Calculations on BaHI (space group P4/nmm) with DFT-r2SCAN yield a volume of 29.3 Å3/atom. When it is measured, the volume is 30.56 Å³/atom (diffraction).

Calculations on SnPbRh4Th4 (space group Pmmm, no. 47) with DFT-r2SCAN yield a volume of 24.0 Å3/atom.

With r²SCAN+rVV10, we obtain for Be2PoTe (space group I-42d, no. 122) a volume of 23.6 Å3/atom.

With DFT-r2SCAN, we obtain for iridium ditelluride (space group C2/m, no. 12) a volume of 24.3 Å3/atom. Measurements on IrTe2 (C2) find a volume of 23.77 Å³/atom (100 K, diffraction).

With DFT-PBE, we obtain for CeRe2 (space group Fd-3m) a volume of 19.1 Å3/atom.

With DFT-r2SCAN, we obtain for Nb2Ta2Pb3O13 (space group Pmma, no. 51) a volume of 14.8 Å3/atom.

With DFT-r2SCAN, we obtain for hexagonal lithium peroxide (space group P63/mmc, no. 194) a volume of 8.0 Å3/atom. Experimentally, it has a volume of 8.47 Å³/atom (diffraction).

With DFT-r2SCAN, we obtain for ZnK2Ge2O6 (space group C2221, no. 20) a volume of 15.4 Å3/atom.

With DFT-r2SCAN, we obtain for GaCo2Y2 (space group Immm, no. 71) a volume of 18.9 Å3/atom.

With DFT-r2SCAN, we obtain for Sr2Na5Sb3 (space group I4/mmm, no. 139) a volume of 29.7 Å3/atom.

With r²SCAN+rVV10, we obtain for BaP (space group Fm-3m) a volume of 35.3 Å3/atom.

With DFT-r2SCAN, we obtain for MoNaKO4 (space group Pnma, no. 62) a volume of 18.2 Å3/atom.

With r²SCAN+rVV10, we obtain for tetragonal lanthanum oxyfluoride a volume of 16.0 Å3/atom. Measurements on LaOF (P4/nmm) find a volume of 16.32 Å³/atom (diffraction).

Calculations on RuPaSi2 (space group Cmcm, no. 63) with DFT-r2SCAN yield a volume of 17.3 Å3/atom.

Calculations on Al4Co2CaSi3 (space group P-3m1, no. 164) with DFT-r2SCAN yield a volume of 16.6 Å3/atom.

Calculations on beryllium silicate (space group I-42d, no. 122) with DFT-PBEsol yield a volume of 8.1 Å3/atom. In experiments on Be2SiO4 (R-3), the volume is 8.85 Å³/atom (diffraction).

With DFT-r2SCAN, we obtain for LaTi6Rh4 (space group P4/nmm) a volume of 17.0 Å3/atom.

Calculations on AlCa3P3 (space group Pnma, no. 62) with DFT-r2SCAN yield a volume of 22.8 Å3/atom.

Calculations on IrHoSi (space group Pnma, no. 62) with DFT-r2SCAN yield a volume of 17.6 Å3/atom. When it is measured, the volume is 17.55 Å³/atom (diffraction).

With DFT-r2SCAN, we obtain for Nb3Sb4Te3 (space group Im-3m, no. 229) a volume of 24.2 Å3/atom.

With DFT-r2SCAN, we obtain for Sn2Rb2O3 (space group Pmma, no. 51) a volume of 23.4 Å3/atom. Measurements on Sn2Rb2O3 (R-3m) find a volume of 23.07 Å³/atom (diffraction).

With DFT-PBE, we obtain for Au2SrSi2 (space group I4/mmm, no. 139) a volume of 20.2 Å3/atom. In the lab, it shows a volume of 19.36 Å³/atom (diffraction).

Calculations on delafossite CuScO2 (space group R-3m) with DFT-r2SCAN yield a volume of 12.7 Å3/atom. In experiments on CuScO2 (R-3m), the volume is 12.75 Å³/atom (diffraction).

With r²SCAN+rVV10, we obtain for ThOI2 (space group P63/mmc, no. 194) a volume of 28.8 Å3/atom.